At the AM05 level, tetragonal Al$_{2}$Sr$_{4}$C in #141 shows a mean density of states in a window of roughly ±0.4 eV centred on E$_{F}$ of 0.914 states/eV per atom. At the SevenNet-0 (machine-learned potential) level, hexagonal Al$_{23}$Cr$_{4}$ in #194 shows a G$_{Hill}$ of 20.88 GPa, an isotropic Young's modulus in the Voigt–Reuss–Hill (VRH) scheme of 58.12 GPa, an elastic constant C$_{11}$ of 119.3 GPa, an elastic constant C$_{12}$ of 74.81 GPa, an elastic constant C$_{13}$ of 72.23 GPa and an elastic constant C$_{33}$ of 130.2 GPa. At the vdW-DF2 level, trigonal Sc$_{2}$Sn$_{2}$Te$_{5}$ in #164 shows an E$_{f}$ of -0.82 eV atom⁻¹. According to vdW-DF-cx, ZrTiSe4 in P2/m (-3% biaxial strain in the (001) plane) has a mean density of states in a window of roughly ±0.2 eV centred on E$_{F}$ of 0.221 states/eV per atom. At the SCAN+rVV10 level, orthorhombic Mg$_{2}$PN$_{3}$ in #64 shows a computed band-gap energy of 3.85 eV. Experiment gives Mg2PN3 (Cmc21) a band gap of 5.3 eV (powder, N K-edge X-ray emission and absorption spectroscopy). According to MS0, monoclinic Ba$_{2}$N$_{6}$IBr in #6 has an electron effective mass of 0.90 m_0. At the SOGGA11 level, K3Ag3SbAs in R3m (at 6 GPa) shows a median energy of optical excitations of 2.775 eV. At the GGA-PBEsol level, tetragonal HfCa$_{3}$GeO$_{7}$ in #107 shows an E$_{f}$ of -2.85 eV atom⁻¹. According to PET-OMat-S (machine-learned potential), tetragonal CaPb$_{2}$NAs in #123 has a lowest zone-centre optic mode frequency (negative when imaginary) of -225.1 cm⁻¹. According to rev-vdW-DF2, NbNi5 in F-43m (at 6 GPa) has a mean density of states in a window of roughly ±0.2 eV centred on E$_{F}$ of 0.739 states/eV per atom. According to HSE06 hybrid DFT, tetragonal GaRu$_{2}$Sc$_{3}$ in #123 ((001) plane strained biaxially by +2%) has a computed band-gap energy of 0.00 eV. According to r2SCAN meta-GGA, Cu2HgSnSe4 in Pmm2 has a mean density of states in a window of roughly ±0.4 eV centred on E$_{F}$ of 0.162 states/eV per atom and an E − E(I$\bar{4}$2m ordering) of 31.51 meV/atom. At the PET-OMAD-S (machine-learned potential) level, orthorhombic InV$_{3}$ in #63 (at the lattice parameters of V$_{3}$Al) shows a bulk modulus B$_{0}$ of 223 GPa. At the LAK level, orthorhombic Pb$_{5}$STe$_{2}$Se$_{2}$ in #44 (+1% [010] uniaxial strain) shows a computed band-gap energy of 0.92 eV. According to TASK, KLiMnO2 in C2/m (spins ferromagnetic) has a magnetization M of 1.00 μB/atom. According to LAK, tetragonal AgNi$_{2}$Sc$_{3}$ in #123 has a mean density of states in a window of roughly ±0.2 eV centred on E$_{F}$ of 0.650 states/eV per atom. At the r2SCAN meta-GGA level, tetragonal Mg$_{3}$Cr in #139 shows a mean density of states in a window of roughly ±0.2 eV centred on E$_{F}$ of 0.438 states/eV per atom and an electron spin polarization in an energy window around E$_{F}$ of -7.62 %. According to r2SCAN meta-GGA, tetragonal Zr$_{8}$C$_{4}$O in #115 ((001) plane strained biaxially by +0.5%) has a mean density of states in a window of roughly ±0.4 eV centred on E$_{F}$ of 0.483 states/eV per atom, an E$_{strain}$ of 0.909 meV/atom and a ⟨σ$_{∥}$⟩ (tension positive) of 1.873 GPa. At the r2SCAN meta-GGA level, hexagonal Cu$_{7}$Co in #187 shows a cell volume per atom of 12.5 Å3/atom. At the r2SCAN meta-GGA level, orthorhombic Ni$_{4}$PdPtRu$_{2}$ in #25 (at the lattice parameters of Fe$_{2}$PtPdNi$_{4}$) shows a mean nearest-neighbour (NN) spacing of 2.523 Å and an average of the 12 shortest interatomic distances from the Ru site of 2.583 Å. At the r2SCAN meta-GGA level, monoclinic In$_{2}$CuAuSe$_{2}$Te$_{2}$ in #5 (at the lattice parameters of AgCuIn$_{2}$Se$_{2}$Te$_{2}$) shows a mean nearest-neighbour (NN) spacing of 2.562 Å and an average of the 4 shortest interatomic distances from the Au site of 2.688 Å. According to HSE06 hybrid DFT, Ti4Mn in I4/m (remark: without LO-TO splitting) has an ω$_{max}$(Γ) of 316 cm⁻¹. At the HSE03 level, RuFeCoGa in F-43m shows a mean density of states in a window of roughly ±0.4 eV centred on E$_{F}$ of 0.520 states/eV per atom, an electron spin polarization in an energy window around E$_{F}$ of -38.06 % and a maximum atom-resolved spin moment of 3.273 μ_B. According to rev-vdW-DF2, TiW2O8 in P-3m1 has an E$_{f}$ of -2.46 eV atom⁻¹.